First-principles data

Cu1 P2 Rh1 S6 in P-31c was studied in r2SCAN+rVV10, where its formation energy equals -0.38 eV/atom.
As2 O7 Ti1 in C2/c was studied in DFT (r2SCAN), where its density equals 4.07 g/cm³, its energy above competing phases equals -47 meV/atom and its cohesive energy equals 4.92 eV/atom.
NiAs-type CrTe was studied in DFT (r2SCAN), where its density equals 6.28 g/cm³, its energy above competing phases equals 30 meV/atom, its cohesive energy equals 3.25 eV/atom and its states at Fermi level equals 0.38 per eV per atom.
barium fluoride (BaF2) in P-62m was studied in hybrid DFT (HSE06), where its theoretical band gap equals 8.40 eV. Experimentally, BaF2 (cubic fluorite, Fm-3m) has a band gap of 11.0 eV.
francium bismuth chloride (Fr3Bi2Cl9) in R3m (gap: HSE06) was studied in the Bethe-Salpeter equation (on r2SCAN's bands), where its binding energy of the lowest singlet exciton by the Bethe-Salpeter equation equals 1.062 eV, its height of the first bright exciton above the lowest singlet equals 150 meV, its total oscillator strength of the first bright exciton equals 0.48 per nm³, its best-polarised oscillator strength of the first bright exciton equals 0.7 per nm³ and its height of the lowest singlet exciton above the lowest triplet equals 784.3 meV.
Within r2SCANh, Ca2RuH4 in Cmcm is found to have a formation energy of -0.61 eV/atom.
Within DFT (r2SCAN), scandium nickel silicide (ScNiSi) in P-62m is found to have a density of 4.99 g/cm³, an energy above competing phases of 66 meV/atom, a cohesive energy of 5.29 eV/atom and a states at Fermi level of 0.47 per eV per atom.
YNi in Cmcm was studied in DFT (r2SCAN), where its volume equals 20.1 Å³/atom. As measured, YNi (Pnma) has a volume of 20.34 Å³/atom (diffraction).
Within DFT (r2SCAN), Rh6Si2B in P-62m is found to have a formation energy of -0.50 eV/atom.
Within hybrid DFT (HSE06), titanium oxide (TiO2) in C2 is found to have a theoretical band gap of 4.28 eV. When TiO2 (phase not stated) is measured, the band gap is 3.05 eV (at T above 800 K).
Within HSEsol, RbKNaSb in P-3m1 is found to have a magnetic moment of 0.00 μB/atom.
Within DFT (r2SCAN), Al2 Be18 C9 N2 in R3m is found to have a formation energy of -0.44 eV/atom.
Within r2SCANh, lithium scandium oxide (LiScO2) in R-3m is found to have a formation energy of -3.23 eV/atom.
As2 Gd1 Te1 Th2 in P6_3/mmc was studied in r2SCAN+rVV10, where its volume equals 27.9 Å³/atom.
Within optB86b-vdW, mercury tin fluoride (HgSnF8) in C2/m is found to have a formation energy of -1.70 eV/atom.
MgNi2Sb in Fm-3m was studied in DFT (PBE), where its shear modulus equals 38 GPa and its Young's modulus equals 103 GPa.